First-principles data

With scalar-relativistic r²SCAN, we obtain for an isolated pair of neutral Ti and Hg atoms (lowest electronic state found, positive if the Hg end is positive) a dipole moment at a separation of 0.7 Å of -3.18 D, a dipole moment at a separation of 0.8 Å of -2.74 D, a dipole moment at a separation of 0.9 Å of -2.78 D, a dipole moment at a separation of 1 Å of -3.18 D, a dipole moment at a separation of 1.1 Å of -3.74 D and a dipole moment at a separation of 1.2 Å of -4.33 D. Calculations on the aqueous cleavage of the Si-Cl bond of SiH2(SiH3)-Cl (a cluster model of silicon after a halogen's etch) by acid hydrolysis with H3O⁺ (3 further explicit waters, etchant at 1 mol/L, associative path) with ωB97M-V/C-PCM//B3LYP-D4 (remark: this method missed its lab check; probably too high, as the hydronium must stay beside the bond) yield a Δ‡G at 25 °C (greatest increase from the reactants or any preceding local minimum) of 80.5 kJ mol⁻¹ and a log10 of the per-bond transition state theory rate in s⁻¹ at 25 °C in 1 M etchant of -1.3. Calculations on the gas-phase dissociative ionization e⁻ + Rh(CO)4 → Rh(CO)3 + CO⁺ + 2 e⁻ with r²SCAN-D4//ωB97X-D3(BJ) (remark: not checked against measurements) yield a reaction threshold energy from thermochemistry at 0 K of 15.03 eV. Calculations on a 4-atom Au cluster on monolayer WSe2 (lowest form found, unreacted with the surface) with HSE06+D3(BJ)//r²SCAN+rVV10 (remark: the same calculation in r2SCAN+rVV10 missed its lab check) yield an energy per atom to break the cluster up completely into isolated adatoms on the surface of 1.18 eV, an E_bind per atom, free-atom reference (positive = stable) of 2.13 eV and a reaction energy for dissociation into adsorbed fragments of 2 and 2 atoms of 1.18 eV. With CCSD(T)//ωB97X-D3(BJ), we obtain for the gas-phase electron-impact dissociative ionization RhOCl + e⁻ → Cl⁺ + RhO + 2e⁻ (remark: not checked against measurements; some of this molecule's thresholds have a large triples correction) a reaction threshold energy from thermochemistry at 0 K of 16.21 eV. Calculations on the [Ru(SO₄)(H₂O)₅]⁺ cation in water (octahedral, doublet, ligand bound by 1 sulfuryl O; ligand, in any protonation state: sulfate) with B3LYP-D4/C-PCM with no outer waters yield a maximum harmonic vibrational wavenumber of 3782 cm-1. Calculations on fluorinated m-HfO₂(1̄11) (18.3 F/nm²) with adsorbed MoF₆ (undissociated, 0.76 molecules/nm²) with RPA@PBEsol//r²SCAN+rVV10 (remark: not checked against measurements; the surface is metastable, as it has a lower form; a bond of the surface opens) yield an Ead (negative values indicate attraction to the surface) of -0.44 eV. With harmonic transition-state theory on r²SCAN+rVV10//rev-vdW-DF2, we obtain for the reaction Ti(CH3)2Cp2* → Ti(cyclo[CCHCHCHCH])(CH3)2(Cp)* + H* on Al-terminated Al3Ti(110) precovered with 2.7 CH3CH(CH2)CH3 per nm² (1.87 nm² cell) (remark: the same calculation in rev-vdW-DF2 missed its lab check on clean surfaces' barriers; the barrier may be too high, as the path starts above the reactants' lowest state; may be too fast, as any rise to the separated fragments isn't counted) a log10 of the reactive uptake coefficient at 300 °C, excluding site blocking by the layer of -11.6. When BaRh2P2 (I4/mmm) is measured, a = 3.939, c = 12.576 Å (ThCr2Si2-type tetragonal, ceramic, 300 K, powder XRD). With r²SCAN, we obtain for BaRh₂P₂ (space group I4/mmm) a unit-cell parameter a of 3.943 angstrom and a c-axis length of 12.768 angstrom. With r²SCAN+rVV10, we obtain for initially clean β-Si₃N₄(101̄0) with 0.8 N/nm² replaced by F (3 F per N) (lateral cell area of 1.32 nm²) (remark: a rebuilt layer, which a real surface needn't reach; from a provisional projection) an initial-state average ICOHP of the back bonds to N left unbroken, for surface Si that gains 1 added F neighbors of -9.75 eV and a back-bond strength as mean ICOHP after modification, intact Si–N bonds of surface Si bonded to 1 added F of -8.23 eV. With ωB97M-V/SMD//B3LYP-D4 with 12 explicit outer waters, we obtain for ligand exchange in water ([Cu(H₂O)₄]⁺ + CN⁻ ⇄ [Cu(CN)(H₂O)₃] + H₂O) (ligand, in any protonation state: cyanide) (remark: this method missed its lab check; the method's mean absolute error on like measurements is 1.8 log units) a log K for binding at 25 °C of 13.2 and a standard Gibbs free energy of reaction at 25 °C of -75.5 kJ mol⁻¹. Calculations on the reaction NH3(g) → NH2* + H* (dissociative adsorption) at two bonded surface atoms (bare Si and bare Si) on otherwise H-passivated Si(110) surface (1.25 nm² slab cell) with r²SCAN+rVV10 yield a formed N-Si bond length in the final state (FS) of 1.73 angstrom and a formed H-Si bond length in the final state (FS) of 1.50 angstrom. With B2GP-PLYP-D3(BJ)//ωB97X-D3(BJ), we obtain for the gas-phase dissociative ionization e⁻ + SiEtF2 → SiEtF⁺ + F + 2 e⁻ (remark: not checked against measurements) a reaction threshold energy from thermochemistry at 0 K of 13.66 eV. Calculations on the gas-phase dissociation AsPhCl2⁻ → AsPhCl⁻ + Cl with ωB97M-V//ωB97X-D3(BJ) (remark: not checked against measurements) yield a dissociation energy at 0 K of 3.12 eV. With harmonic transition-state theory on r²SCAN+rVV10//rev-vdW-DF2, we obtain for the reaction MoF5* + SiI3* → MoF4* + SiFI3* on Si-terminated tetragonal MoSi2(112) (remark: the same calculation in rev-vdW-DF2 missed its lab check on barriers; only an estimate, as no saddle converged) a log10 of the forward rate constant in site⁻¹ s⁻¹ at 200 °C and unit coverages of -20.7, a log10 of the forward rate constant in site⁻¹ s⁻¹ at 300 °C and unit coverages of -14.7 and a log10 of the forward rate constant in site⁻¹ s⁻¹ at 400 °C and unit coverages of -10.4. Calculations on a F substitutional on O in zircon-type HfSiO₄ (charge state +1) with r²SCAN (remark: such values missed their lab check) yield an O 1s EB(defective) − EB(pristine) in the initial-state picture for an atom 2.4 Å from the defect centre of 0.75 eV, an O 1s EB(defective) − EB(pristine) in the initial-state picture for an atom 2.5 Å from the defect centre of 0.44 eV, a mean O 1s BE shift vs. defect-free bulk in the initial-state approximation (2 atoms 2.7 Å from the defect centre, lower-valued of 2 groups at this distance) of 0.37 eV, an initial-state O 1s core-level binding energy shift relative to the pristine crystal, averaged over 2 atoms at 2.7 Å from the defect center (higher value of 2 inequivalent site types at that distance) of 0.57 eV, an O 1s binding-energy shift from the defect-free crystal in the initial-state approximation (average of 2 atoms 2.9 Å from the defect center) of 0.38 eV and an O 1s binding-energy shift from the defect-free crystal in the initial-state approximation (average of 2 atoms 3.1 Å from the defect center) of 0.33 eV.